orthorhombic Na2SrHgAs2 (No. 26) by r2SCAN => E_f -0.8 eV/atom
LiMg2Ga (Fm-3m) by PBE => E_f -0.2 eV/atom
orthorhombic gallium arsenate (No. 20) by HSE06 => E_f -1.6 eV/atom; vs expt.: GaAsO4 (P3121): formation enthalpy -240.6 kcal/mol (298 K)
Ca(OH)Cl (P63mc) by r2SCAN+rVV10 => E_f -2.4 eV/atom
hexagonal Th2Si(P2O7)3 (No. 176) by r2SCAN => E_f -2.8 eV/atom
rhombohedral Na2Sr3O4 (No. 166) by r2SCAN+rVV10 => E_f -2.5 eV/atom
trigonal YZnAl (No. 164) by LDA => E_f -0.5 eV/atom
cubic Cs2TlSbBr6 (No. 225) by HSE06 => E_f -1.3 eV/atom
Cs2CdH4 (I4/mmm) by r2SCAN+rVV10 => E_f -0.2 eV/atom
monoclinic tantalum diphosphide (No. 12) by r2SCAN+rVV10 => E_f -0.8 eV/atom
rhombohedral YInSe2 (No. 166) by r2SCAN+rVV10 => E_f -1.5 eV/atom
CaCdGe2N4 (I-4) by r2SCAN => E_f -0.4 eV/atom
sulvanite copper tantalum telluride by PBE => E_f -0.3 eV/atom
scheelite-type CsTcO4 (I41/a) by r2SCAN => E_f -1.9 eV/atom
SnIBr (Imma) by r2SCAN+rVV10 => E_f -0.6 eV/atom
Ba3SeS2 (P-3m1) by r2SCAN => E_f -2.4 eV/atom
tetragonal CsBaP (No. 129) by r2SCAN => E_f -0.9 eV/atom
trigonal KLiAl2Sb2 (No. 156) by r2SCAN => E_f -0.4 eV/atom
tetragonal LiB3 (No. 127) by r2SCAN => E_f -0.3 eV/atom
rhombohedral In3AsSe3 (No. 160) by r2SCAN+rVV10 => E_f -0.6 eV/atom
orthorhombic Y3Pt (No. 62) by r2SCAN => E_f -0.8 eV/atom
hexagonal gallium oxide (No. 194) by r2SCAN => E_f -2.0 eV/atom; vs expt.: Ga2O3 (C2/m): formation enthalpy -1089 kJ/mol (298 K, Kubaschewski thermochemical tables)
orthorhombic CaBeB (No. 51) by r2SCAN+rVV10 => E_f 0.1 eV/atom
orthorhombic K3Cd2ZnSb3 (No. 63) by r2SCAN+rVV10 => E_f -0.5 eV/atom
monoclinic Al2O2(C4O4) (No. 12) by r2SCAN+rVV10 => E_f -1.5 eV/atom
Ti2Ge2SbTe (P4/nmm) by r2SCAN => E_f -0.5 eV/atom
hexagonal close-packed zirconium by r2SCAN => E_f 0.0 eV/atom
orthorhombic LiSrCuI4 (No. 62) by r2SCAN+rVV10 => E_f -1.2 eV/atom
orthorhombic LiSbBr4 (No. 52) by r2SCAN+rVV10 => E_f -1.0 eV/atom
hexagonal TlTaTe2 (No. 187) by r2SCAN => E_f -0.3 eV/atom
ZnI2·H2O (P21) by r2SCAN => E_f -0.8 eV/atom
trigonal Ga2Sb2Te5 (No. 164) by r2SCAN+rVV10 => E_f -0.2 eV/atom